Formula	Space group	Case	Functional	E_vac − E_VBM [eV]	measured
Cu6Zn3As4S12	R3	(01-12) surface, ending in AsS over AsS and Cu, from the bulk band edges	r2SCAN meta-GGA	5.20	-
barium nickel rhodium oxide Ba₂NiRhO₆	Fm-3m	(111) facet, half a plane of Ni termination above BaO₃, from the bulk band edges	HSE06 hybrid DFT	5.43	-
silver copper tantalum sulfide AgCu₂TaS₄	P-42m	(101) facet, half a plane of AgCu termination above S, from the bulk band edges	HSE06 hybrid DFT	6.05	-
thiospinel FeRh₂S₄	-	(111) facet, Fe termination above 3 S, from the bulk band edges	r2SCAN meta-GGA	6.11	-
lead bismuth vanadium oxide PbBiVO₅	C2/m	(11-1) facet, Pb termination above O, from the bulk band edges	r2SCAN meta-GGA	5.67	-
Mg4Se3S	Pmn21	(010) surface, ending in Mg2SeS over Mg2Se2, from the bulk band edges	HSE06 hybrid DFT	6.91	-
barium calcium tin sulfide Ba₂CaSnS₄	P2/m	(10-1) facet, BaCaS₂ termination above S, from the bulk band edges	r²SCAN+rVV10	3.54	-
Na₂MnGeO₄	Pc	(010) facet, NaMnO termination above O, O and Ge, from the bulk band edges	HSE06 hybrid DFT	5.41	-
C4H6Mn2O6	P21/c	(010) surface, ending in O (out of H2O) over 2 H (out of H2O), O, C, Mn, C, HO, HO, C, Mn, C, O, H2O, H2O and O, from the bulk band edges	r²SCAN+U+rVV10	4.87	-
magnesium zinc tin fluoride MgZnSnF₆	P312	(10-10) facet, Zn termination above 2 F, from the bulk band edges	r2SCAN meta-GGA	6.48	-
Sr4Ti3IrO12	P4/m	(110) surface, ending in 2 O over Ti3IrO4, from the bulk band edges	HSE06 hybrid DFT	6.14	-
chalcopyrite silver gallium diselenide	-	(101) facet, Ag termination above Se, from the bulk band edges	HSE06 hybrid DFT	5.81	-
Cs₂PSe₅	P-1	(100) facet, Se termination above Cs, from the bulk band edges	r²SCAN+rVV10	4.93	-
CsSb₂F₇	C2/c	(11-1) facet, F termination above F, from the bulk band edges	HSE06 hybrid DFT	7.59	-
Cu₂HgSiSe₃S	Cm	(11-1) facet, half a plane of Hg termination above Se, from the bulk band edges	r2SCAN meta-GGA	4.84	-
perovskite caesium cadmium fluoride	-	(100) facet, CdF₂ termination above CsF, from the bulk band edges	r2SCAN meta-GGA	7.11	-
C₁₄H₁₄CoN₂O₈	P-1	(001) facet, half a plane of O termination above H, from the bulk band edges	HSE06 hybrid DFT	7.66	-
gadolinium oxide chloride	P4/nmm	(001) facet, Cl termination above Gd, from the bulk band edges	HSE06 hybrid DFT	8.28	-
barium vanadium fluoride BaV₂F₁₂	C2	(001) facet, F termination above F and F, from the bulk band edges	r²SCAN+rVV10	10.40	-
Cu₂MgSiSe₄	I-42m	(105) facet, Cu termination above Se and Mg, from the bulk band edges	HSE06 hybrid DFT	5.66	-
Ge₂As₂Te₅	P-3m1	(0001) facet, Te termination above As, from the bulk band edges	HSE06 hybrid DFT	4.65	-
Ba₂MgGe₂O₇	P-42₁m	(100) facet, O termination above Ba, from the bulk band edges	r2SCAN meta-GGA	7.05	-
lanthanum trifluoride	P6₃/mmc	(0001) facet, F termination above LaF, from the bulk band edges	HSE06 hybrid DFT	9.91	LaF3 (P-3c1): ionisation energy 11.7 eV (film, ultraviolet photoemission threshold)
KB₅O₇(OH)₂·H₂O	P2₁/c	(110) facet, H termination above BO, from the bulk band edges	r²SCAN+rVV10	7.36	-